| Formula | Space group | System | Method | Remark | Average volume per atom [Å3/atom] | measured |
|---|---|---|---|---|---|---|
| LuYTa2O8 | C2 | - | DFT (r2SCAN) | - | 12.0 | - |
| Hf3SnO8 | Amm2 | - | DFT (LDA) | - | 10.7 | - |
| Ba2ZnSO6 | Fm-3m | - | DFT (PBE) | - | 12.5 | - |
| Ca5Ga2As6 | Pbam | - | MACE-MPA-0 (machine-learned potential) | - | 24.5 | volume = 23.90 Å³/atom (diffraction) |
| PdSeS | P21/c | - | DFT (PBEsol) | - | 20.2 | - |
| GeSiO4 | Cmmm | +1.5% biaxial strain in the (001) plane | DFT (PBEsol) | - | 8.8 | - |
| B2 MnHg | - | - | SevenNet-l3i5 (machine-learned potential) | not the ground state | 18.5 | volume = 18.38 Å³/atom (diffraction) |
| TiTe | Fm-3m | - | DFT (PBEsol) | not the ground state; doubtful | 21.6 | TiTe (P63/mmc): volume = 20.34 Å³/atom (diffraction) |
| Rh2S3 | R-3c | - | MACE-MPA-0 (machine-learned potential) | - | 16.9 | Rh2S3 (Pbcn): volume = 15.54 Å³/atom (diffraction) |
| RuIrGeSi | P4mm | (001) in-plane biaxial strain of +1% | DFT (PBE) | - | 13.9 | - |
| kagome FeGe | - | moments aligned ferromagnetically | DFT (PBE) | - | 14.5 | FeGe (P213): volume = 12.89 Å³/atom (diffraction) |
| Li2IrOsO6 | R-3 | - | DFT (PBE) | - | 10.1 | - |